DFT results

As measured, FeSi (cubic B20, P213) has a highest zone-centre phonon of 436 cm⁻¹ (Raman scattering).
Q: What does WC give for FeSi (iron silicide) (Pm-3m) (remark: without LO-TO splitting)?
A: The highest-frequency Γ mode without LO–TO splitting is 322 cm^-1.

Task: estimate the PBEsol result for LiK2BiI6 (lithium potassium bismuth iodide) (R3) (remark: without LO-TO splitting).
Answer: highest-frequency Γ mode without LO–TO splitting 182 cm^-1

Experiment gives C2N2 (Pbca) at ambient pressure a highest zone-centre phonon of 2340 cm⁻¹ (20 K, Raman spectroscopy).
Task: estimate the rVV10 result for C2N2 (Pbca) (at 2 GPa) (remark: without LO-TO splitting).
Answer: highest-frequency Γ mode without LO–TO splitting 2324 cm^-1

Q: What does PET-OMAD-S (machine-learned potential) give for the Ti-Pd-Pb compound Ti6PdPb (Pm-3) (remark: without LO-TO splitting)?
A: The highest-frequency Γ mode without LO–TO splitting is 274 cm^-1.

Task: estimate the PET-MAD-S 1.6 (machine-learned potential) result for Au1 Ba1 La1 S2 Se1 (Cmcm) (remark: without LO-TO splitting).
Answer: highest-frequency Γ mode without LO–TO splitting 254 cm^-1

Q: What does HSE06 give for the Ta-Nb compound TaNb7 (P4/mmm) (on the lattice of TaW7) (remark: without LO-TO splitting)?
A: The highest-frequency Γ mode without LO–TO splitting is 257 cm^-1.

Q: What does PET-OMAD-S (machine-learned potential) give for Al1 As1 O4 (Cmmm) (remark: without LO-TO splitting)?
A: The highest-frequency Γ mode without LO–TO splitting is 813 cm^-1.

Q: What does PET-OMat-S (machine-learned potential) give for the Ba-Ni compound BaNi3 (R-3m) (-1% uniaxial strain along [0001]) (remark: without LO-TO splitting)?
A: The highest-frequency Γ mode without LO–TO splitting is 254 cm^-1.

Task: estimate the r2SCAN+D4 result for F2 O1 Se2 Sr2 Zn2 (I4/mmm) (remark: without LO-TO splitting).
Answer: highest-frequency Γ mode without LO–TO splitting 425 cm^-1

Q: What does PBEsol give for the Ti-Cu-Al compound Ti2CuAl3 (R-3m) (remark: without LO-TO splitting)?
A: The highest-frequency Γ mode without LO–TO splitting is 541 cm^-1.

Q: What does PET-MAD-S 1.6 (machine-learned potential) give for ScCuS2 (scandium copper sulfide) (P3m1) (remark: without LO-TO splitting)?
A: The highest-frequency Γ mode without LO–TO splitting is 367 cm^-1.

Q: What does PBEsol give for Ca1 Cu2 Ge1 Te4 (I-42m) (-1.6% biaxial strain in the (100) plane) (remark: without LO-TO splitting)?
A: The highest-frequency Γ mode without LO–TO splitting is 226 cm^-1.